First-principles data

Crystal & Symmetry & Case & measured & Functional & Remark & Static dielectric constant \\
\hline
AlGa2YN4 & Pm & - & - & DFT-PBEsol & - & 12.0 \\
RbSiH2 & C2 & (100) in-plane biaxial strain of +2% & - & r²SCAN+D3(BJ)-ATM & - & 5.4 \\
InGaOSe2 & Cc & - & - & DFT-r2SCAN & doubtful: it relaxed to a cell whose proportions differ from the given one's by over 8% & 11.0 \\
Zn2Mg3Te5 & I-4m2 & uniaxially strained by +2.25% along [001], zero transverse strain & - & DFT-r2SCAN & - & 8.8 \\
ZnCaOS & P63mc & uniaxially strained by -1.5% along [11-20] & - & DFT-r2SCAN & - & 10.1 \\
ScRbTe2 & R-3m & uniaxially strained by -1% along [1-100] & - & DFT-r2SCAN & - & 13.8 \\
SnMg2O4 & Pbam & - & SnMg2O4 (alloy, Fd-3m): static permittivity = 7.6 (microwave cavity) & SOGGA & - & 10.6 \\
R-Nb2O5 & - & uniaxially strained by -1% along [010] & unstrained Nb2O5 (amorphous): static permittivity = 41.4 (ac value) & DFT-r2SCAN & - & 20.2 \\
CdCu2SiS2Se2 & C2 & - & - & DFT-PBEsol & doubtful & 11.8 \\
In2Mg2O5 & R3m & uniaxially strained by +3% along [0001] & - & DFT-r2SCAN & - & 13.2 \\
spinel Mg2SiO4 & - & (110)-plane biaxial strain: +3%, cell clamped out of plane & unstrained Mg2SiO4 (forsterite, Pnma): static permittivity = 6.5 & r²SCAN+D4 & - & 8.6 \\
Mg2Cd2SSe3 & P3m1 & -1% biaxial strain in the (11-20) plane & - & DFT-PBEsol & doubtful & 8.6 \\
Zn3MgF8 & Immm & - & - & DFT-PBEsol & - & 7.4 \\
TiMgO3 & Cmc21 & - & TiMgO3 (R-3): static permittivity = 16.5 (ceramic, microwave frequency, sintered at 1350 C, slow cooled) & r²SCAN+D3(BJ) & - & 95.4 \\
Au2AsPO8 & C2 & - & - & DFT-r2SCAN & - & 5.9 \\
Ag3NbS2Se2 & Cmm2 & - & - & DFT-r2SCAN & - & 5.4 \\